Compound	Space group	System	Theory	Result	experiment
hexagonal LiMgC$_{12}$	P6/mmm	-	PET-MAD-S 1.6 (machine-learned potential)	frequency of the lowest Γ-point optical mode (negative values denote imaginary frequencies) 105.8 cm-1	-
15R-silicon carbide	-	+0.5% biaxial strain in the (0001) plane	r2SCAN	frequency of the lowest Γ-point optical mode (negative values denote imaginary frequencies) 170.4 cm-1; mean electronic dielectric constant ε$_{∞}$ 6.633; long-wavelength index of refraction (isotropic average) 2.576; birefringence (n$_{e}$ − n$_{o}$) 0.035	SiC (15-layer polytype, R3m): size of the birefringence 0.0474 (doped, at 584 nm, interference fringes in a prism); unstrained SiC (15R, R3m): electronic permittivity 6.52 (in the basal plane, 300 K), refractive index 2.6879 (at 616 nm, along c, prism minimum deflection)
PtNiAl2	P4/mmm	+3.38% shear strain between [010] and [001]	PBEsol	frequency of the lowest Γ-point optical mode (negative values denote imaginary frequencies) 107.6 cm-1	-
alpha-quartz SiO2	P3121	+2.25% biaxial strain in the (0001) plane	PET-OMAD-S (machine-learned potential)	frequency of the lowest Γ-point optical mode (negative values denote imaginary frequencies) 108.3 cm-1	-
GeSc4Te7	P-3m1	-	r2SCAN+rVV10	frequency of the lowest Γ-point optical mode (negative values denote imaginary frequencies) 16.07 cm-1	-
trigonal Dy$_{2}$CF$_{2}$	P-3m1	-	SevenNet-l3i5 (machine-learned potential)	frequency of the lowest Γ-point optical mode (negative values denote imaginary frequencies) 91.51 cm-1	-
tetragonal bismuth chloride oxide	P4/nmm	at 6 GPa	PBE+D3(BJ)	frequency of the lowest Γ-point optical mode (negative values denote imaginary frequencies) 79.62 cm-1; mean electronic dielectric constant ε$_{∞}$ 6.429	-
graphite (carbon)	P6$_{3}$/mmc	-1.6% biaxial strain in the (0001) plane	rev-vdW-DF2	frequency of the lowest Γ-point optical mode (negative values denote imaginary frequencies) 47.74 cm-1	-
monoclinic YGaAl$_{2}$N$_{4}$	Pm	on the lattice of InGaAl2N4	r2SCAN	frequency of the lowest Γ-point optical mode (negative values denote imaginary frequencies) 121.5 cm-1; mean electronic dielectric constant ε$_{∞}$ 5.269; long-wavelength index of refraction (isotropic average) 2.296	-
orthorhombic Sr$_{2}$PdO$_{3}$	Immm	-	PBE	frequency of the lowest Γ-point optical mode (negative values denote imaginary frequencies) -142.5 cm-1	-
4H-Ge	P63/mmc	-	PBEsol	frequency of the lowest Γ-point optical mode (negative values denote imaginary frequencies) 42.47 cm-1	-
cubic cadmium(II) oxide (CdO)	Fm-3m	+1.6% uniaxial strain along [110], other dimensions held	PET-OMat-S (machine-learned potential)	frequency of the lowest Γ-point optical mode (negative values denote imaginary frequencies) 208.6 cm-1	-
InGaS2	-	sheet	PET-OMAD-S+D3(BJ) (machine-learned potential)	frequency of the lowest Γ-point optical mode (negative values denote imaginary frequencies) 51.27 cm-1	-
tetragonal LiBr$_{2}$F	P4/mmm	-	PBEsol	frequency of the lowest Γ-point optical mode (negative values denote imaginary frequencies) -247.8 cm-1	-
monoclinic Mg$_{2}$GeSiO$_{6}$	Cc	-	SevenNet-0 (machine-learned potential)	frequency of the lowest Γ-point optical mode (negative values denote imaginary frequencies) 125.7 cm-1	-
scheelite-type calcium selenate	-	-	r2SCAN	frequency of the lowest Γ-point optical mode (negative values denote imaginary frequencies) 149.5 cm-1	-
monoclinic ZrTi$_{2}$O$_{6}$	C2	-	PBEsol	frequency of the lowest Γ-point optical mode (negative values denote imaginary frequencies) 49.54 cm-1; mean electronic dielectric constant ε$_{∞}$ 3.352; long-wavelength index of refraction (isotropic average) 1.831	-
hexagonal LiMg	P-6m2	+1.5% biaxial strain in the (10-10) plane, other dimensions held	MEAM (force field)	frequency of the lowest Γ-point optical mode (negative values denote imaginary frequencies) 87.97 cm-1	-
orthorhombic ZrW$_{2}$TiSi$_{4}$	Pmm2	-	PET-OMat-S (machine-learned potential)	frequency of the lowest Γ-point optical mode (negative values denote imaginary frequencies) 43.14 cm-1	-
tetragonal CuSnO$_{2}$	P4/nmm	-	PBE+D3(BJ)	frequency of the lowest Γ-point optical mode (negative values denote imaginary frequencies) 26.99 cm-1	-
cubic Laves phase lanthanum dialuminide	-	at 1.5 GPa	PBEsol	frequency of the lowest Γ-point optical mode (negative values denote imaginary frequencies) 108.7 cm-1	-
rhombohedral YScIn$_{2}$N$_{4}$	R-3m	-3% uniaxial strain along [11-20]	r2SCAN	frequency of the lowest Γ-point optical mode (negative values denote imaginary frequencies) 81.17 cm-1; mean electronic dielectric constant ε$_{∞}$ 7.963; long-wavelength index of refraction (isotropic average) 2.822	-
orthorhombic CuGeO$_{2}$	Cmc2$_{1}$	-	SevenNet-l3i5 (machine-learned potential)	frequency of the lowest Γ-point optical mode (negative values denote imaginary frequencies) 43.24 cm-1	-
Cd3Hg2Te5	R3m	-	Stillinger-Weber (force field)	frequency of the lowest Γ-point optical mode (negative values denote imaginary frequencies) 24.79 cm-1	-